Computed values

Hf₂GeSiO₈ (I4̄)
functional: MS2
average electron effective mass: 1.30 m_e

ordered Hf₀.₇₅Zr₀.₂₅O₂ (P4̄2m), under biaxial strain of -0.5% in the (001) plane
functional: PW91
average electron effective mass: 0.91 m_e

GaInCu₂O₄ (P3̄m1), +1.2% axial strain in the [11̄00] direction
functional: PBEsol
average electron effective mass: 0.46 m_e

GaIn₂P₃ (I4̄m2)
functional: TASK
average electron effective mass: 0.15 m_e

ordered Sn₀.₂₅Si₀.₇₅S₂ (C2)
functional: revPBE+D3(BJ)
remark: doubtful: it relaxed to a cell whose proportions differ from the given one's by over 8%
average electron effective mass: 0.39 m_e

CuAu-ordered GaAs₀.₅P₀.₅ (P4̄m2), under biaxial strain of -1.5% in the (001) plane
functional: PW91
average electron effective mass: 0.06 m_e

CaCl₂ (Fm3̄m)
functional: PBEsol
remark: doubtful
average electron effective mass: 0.77 m_e

Na₂SiO₃ (Cmc2₁), under biaxial strain of +1% in the (010) plane
functional: WC
average electron effective mass: 0.47 m_e

Pb2HfTiO6 (R3m)
functional: PBE
average electron effective mass: 1.23 m_e

ZnGaInO₄ (R3m)
functional: PBEsol
average electron effective mass: 0.19 m_e
observed: ZnGaInO4 (R-3m): electron mass 0.2 m_e (Seebeck coefficient against carrier density)

ordered AlP₀.₇₅Sb₀.₂₅ (Cm), shear strain of +2.4% between the [010] and [001] directions
functional: PBEsol
remark: doubtful
average electron effective mass: 0.32 m_e

InScO₃ (C2/m)
functional: vdW-DF-cx
average electron effective mass: 0.41 m_e